Experimentally, unstrained TiO (C2/m) has a volume of 10.80 Å³/atom (diffraction). alpha-TiO (C2/m, #12) (-1% biaxial strain in the (001) plane) was studied in GFN1-xTB (tight binding) (remark: doubtful: it relaxed to a cell whose proportions differ from the given one's by over 8%), where its volume per atom equals 10.7 A^3/atom.

Experimentally, GaAs (F-43m) has a volume of 22.59 Å³/atom (diffraction). Within r2SCAN meta-GGA, 2H-GaAs is found to have a volume per atom of 22.8 A^3/atom.

In the lab, PbTe (Fm-3m) shows a volume of 33.73 Å³/atom (diffraction). Within GFN1-xTB (tight binding), rocksalt PbTe is found to have a volume per atom of 30.2 A^3/atom.

Experiment gives RuTa (Pm-3m) a volume of 16.19 Å³/atom (diffraction). Within CHGNet 0.3.0 (machine-learned potential), B2 RuTa (Pm-3m, #221) is found to have a volume per atom of 16.1 A^3/atom.